Computed values

formula	space group	case	method	remark	result	experiment
Mo₄SSe₄Te₃	#6	-	PET-OMAD-S (machine-learned potential)	doubtful: it includes the strain energy of another functional's geometry	formation energy -0.54 eV per atom	-
TaWSe₄	-	nanosheet, biaxial in-plane strain ε = +1.5%	DFT-PBEsol	-	mean NN distance 2.551 Å; height difference Δz between the highest and lowest atoms 3.328 Å; shortest W nearest-neighbour distance 2.544 Å; largest W–ligand distance in the first coordination shell 2.550 Å	-
orthorhombic tridymite (SiO2)	C2221	-	PBE+D3(BJ)	-	computed smallest valence-to-conduction band gap at the same k-point 5.510 eV	SiO2 (P42/mnm): optical gap 8.75 eV (single crystal, 290 K, optical absorption threshold)
LiLaSn₂O₆	#25	-	DFT (LDA)	-	D_calc 6.144 g/cm^3; mean NN distance 2.074 Å; unit-cell edge length a 4.014 Å; b-axis lattice constant 8.091 Å; c-axis lattice parameter 3.988 Å; average Li-site bond length (2 nearest neighbors) 2.020 Å	-